Hf3Zr3C2N4 (space group P3m1), P substituting for C (next to 6 Zr), 1 in 6 | r2SCAN meta-GGA | lattice parameter a 3.278 Å | c 16.05 Å | average distance from the dopant site to its 6 nearest neighbors 2.479 Å | change in average atomic volume 2.314 %
YIr4B4 (space group P4_2/n, No. 86) | r2SCAN meta-GGA | lattice parameter a 7.604 Å | c 3.962 Å [observed: a = 7.547, c = 3.98 Å (NdCo4B4 type, X-ray diffraction)]
Y5SnSi2 (space group I4/mcm) | r2SCAN meta-GGA | lattice parameter a 7.857 Å | c 13.52 Å
Sr2CuInO3S (space group P4/nmm, No. 129) | r2SCAN meta-GGA | lattice parameter a 4.096 Å | c 15.54 Å [observed: a = 4.092 Å (powder XRD)]
Zr3Ti3NbN7 (space group R3m, No. 160), Hf_Zr center (site 2 of 3), dopant: Hf, 16.7% | r2SCAN meta-GGA | lattice parameter a 3.116 Å | c 53.63 Å | average distance from the dopant site to its 6 nearest neighbors 2.219 Å | change in average atomic volume -0.294 %
LaCrOSe2 (space group C2/m, No. 12), Sn_Cr center (12-fold site), 1 of 6 replaced | GGA-PBEsol | lattice parameter a 11.81 Å | lattice constant b 3.879 Å | c 8.237 Å | average distance from the dopant site to its 2 nearest neighbors 2.207 Å | change in average atomic volume 2.690 %
MgSn2O5 (space group Cmc21) | r2SCAN meta-GGA | lattice parameter a 3.933 Å | lattice constant b 10.27 Å | c 10.29 Å
K2SiP2 (space group Ibam, No. 72), Al_Si center, 1 of 6 replaced | r2SCAN meta-GGA | lattice parameter a 6.913 Å | lattice constant b 13.00 Å | c 6.102 Å | average distance from the dopant site to its 4 nearest neighbors 2.384 Å | change in average atomic volume 0.895 %
AgCu5 (space group Cmmm, No. 65), Pd_Cu center (site 2 of 3), 1 of 30 replaced | r2SCAN meta-GGA | lattice parameter a 3.672 Å | lattice constant b 11.01 Å | c 3.725 Å | average distance from the dopant site to its 12 nearest neighbors 2.633 Å | change in average atomic volume 0.907 %
Ag5Al7 (space group Cmmm), Sn substituting for Al (next to 7 Ag and 5 Al), 7.14% Sn | r2SCAN meta-GGA | lattice parameter a 5.764 Å | lattice constant b 17.59 Å | c 3.976 Å | average distance from the dopant site to its 12 nearest neighbors 2.953 Å | change in average atomic volume 2.523 %
CaPtAs (space group I41md), Si substituting for As (site 1 of 3), 16.7% Si | r2SCAN meta-GGA | lattice parameter a 4.184 Å | c 43.80 Å | average distance from the dopant site to its 3 nearest neighbors 2.349 Å | change in average atomic volume -0.794 %
B2NP (space group P-4m2, No. 115) | r2SCAN meta-GGA | lattice parameter a 2.904 Å | c 8.169 Å | ρ_calc 3.210 g/cm^3 | mean nearest-neighbor separation 1.751 Å | shortest interatomic contact 1.675 Å
La3PtTe2 (space group I4/mmm, No. 139) | r2SCAN meta-GGA | lattice parameter a 4.573 Å | c 18.76 Å | ρ_calc 7.340 g/cm^3 | mean nearest-neighbor separation 2.993 Å | shortest interatomic contact 2.735 Å
Nb3MoRu (space group C2/c, No. 15), W_Mo center, 1 of 6 replaced | r2SCAN meta-GGA | lattice parameter a 4.527 Å | lattice constant b 16.21 Å | c 4.519 Å | average distance from the dopant site to its 8 nearest neighbors 2.767 Å | change in average atomic volume 0.074 %
CaRu2C2 (space group I4/mmm, No. 139) | r2SCAN meta-GGA | lattice parameter a 3.789 Å | c 9.919 Å
Be12Nb17V (space group P4/m, No. 83) | r2SCAN meta-GGA | lattice parameter a 6.476 Å | c 10.08 Å
In4GaAl3P8 (space group Pm) | r2SCAN meta-GGA | lattice parameter a 6.964 Å | lattice constant b 4.021 Å | c 13.37 Å
Al3P2As (space group P3m1, No. 156), Ge_As center, 1 of 4 replaced | r2SCAN meta-GGA | lattice parameter a 3.904 Å | c 9.694 Å | average distance from the dopant site to its 4 nearest neighbors 2.454 Å | change in average atomic volume 0.332 %
Cu6InO8Cl (space group Fm-3m, No. 225) | r2SCAN meta-GGA | lattice parameter a 9.093 Å [observed: a = 9.166 Å (powder)]
MgRhF6 (space group R-3, No. 148), Sb_Rh center, 1 of 4 replaced | r2SCAN meta-GGA | lattice parameter a 5.010 Å | c 13.63 Å | average distance from the dopant site to its 6 nearest neighbors 1.890 Å | change in average atomic volume 1.094 %
zircon scandium vanadate, Sn_Sc center, 1 of 6 replaced | r2SCAN meta-GGA | lattice parameter a 6.785 Å | c 6.163 Å | average distance from the dopant site to its 8 nearest neighbors 2.268 Å | change in average atomic volume 0.895 %
MgGd3O (space group R-3m), Li substituting for Mg, 1 in 6 | GGA-PBEsol | lattice parameter a 6.799 Å | c 8.358 Å | average distance from the dopant site to its 12 nearest neighbors 3.403 Å | change in average atomic volume -0.157 %
Sc3Rh4Cu (space group R-3m, No. 166) | r2SCAN meta-GGA | lattice parameter a 4.436 Å | c 21.73 Å | ρ_calc 8.205 g/cm^3 | mean nearest-neighbor separation 2.646 Å | shortest interatomic contact 2.600 Å
Ba12Sr3P2Te13 (space group Fmm2, No. 42), dopants close together | r2SCAN meta-GGA | lattice parameter a 6.965 Å | lattice constant b 20.85 Å | c 34.62 Å | shortest P–P distance 4.761 Å
Nb3Si2 (space group P4/mbm, No. 127), As_Si center, 1 of 12 replaced | r2SCAN meta-GGA | lattice parameter a 6.732 Å | c 3.521 Å | average distance from the dopant site to its 9 nearest neighbors 2.663 Å | change in average atomic volume 0.463 %
ThSi2-type YSi2 (space group I41/amd), Au substituting for Si, 1 in 20 | r2SCAN meta-GGA | lattice parameter a 4.023 Å | c 14.29 Å | average distance from the dopant site to its 3 nearest neighbors 2.386 Å | change in average atomic volume 0.523 %
Ca4IrO6 (space group R-3c, No. 167), La_Ca center (8-fold site), 1 of 16 replaced | r2SCAN meta-GGA | lattice parameter a 9.376 Å | c 11.18 Å | average distance from the dopant site to its 8 nearest neighbors 2.539 Å | change in average atomic volume 1.150 %
6H-Ba3CaRu2O9 | HSE06 hybrid DFT (remark: not the ground state) | lattice parameter a 5.901 Å | c 14.27 Å [observed: a = 5.9, c = 14.57 Å (diffraction)]
FeSb2F8 (space group C2/m, No. 12) | HSE06 hybrid DFT | lattice parameter a 9.600 Å | lattice constant b 7.084 Å | c 5.387 Å | ρ_calc 4.319 g/cm^3 | mean nearest-neighbor separation 2.014 Å | Sb–neighbour distance averaged over the 8 closest atoms 2.545 Å
Zn4SeTe3 (space group P3m1, No. 156), Al_Zn center (site 2 of 4), dopant: Al, 6.25% | r2SCAN meta-GGA | lattice parameter a 4.272 Å | c 13.87 Å | average distance from the dopant site to its 4 nearest neighbors 2.574 Å | change in average atomic volume 1.047 %
YSc2InC (space group P4/mmm) | r2SCAN meta-GGA | lattice parameter a 4.587 Å | c 4.861 Å | ρ_calc 4.962 g/cm^3 | mean nearest-neighbor separation 2.511 Å | In–neighbour distance averaged over the 12 closest atoms 3.309 Å
Mg2RuPt9 (space group P4/mmm, No. 123), Ir_Pt center (site 3 of 4), 1 of 18 replaced | r2SCAN meta-GGA | lattice parameter a 3.902 Å | c 11.82 Å | average distance from the dopant site to its 12 nearest neighbors 2.762 Å | change in average atomic volume -0.316 %